First-principles data

SrTi2C2 [#139] by MACE-MPA-0 (machine-learned potential) => mean atomic volume 17.2 Å³ per atom
Y2SSe2 [#71] by r2SCAN meta-GGA => mean atomic volume 27.9 Å³ per atom
boron monoselenide (BSe) [#166] by rev-vdW-DF2 => mean atomic volume 16.3 Å³ per atom
RaS2 [C2/c], -0.8% biaxial strain in the (001) plane by HISS => mean atomic volume 31.5 Å³ per atom
CaCuSn [P4/nmm] by r2SCAN meta-GGA => mean atomic volume 23.2 Å³ per atom
antifluorite magnesium silicide by PET-OMat-S (machine-learned potential) => mean atomic volume 21.5 Å³ per atom [experimental value: volume = 21.34 Å³/atom (diffraction)]
Cu2CdSiSe2Te2 [#5] by HSE06 hybrid DFT => mean atomic volume 25.4 Å³ per atom
PdZnSb2 [P-3m1] by r2SCAN+SOC => mean atomic volume 21.6 Å³ per atom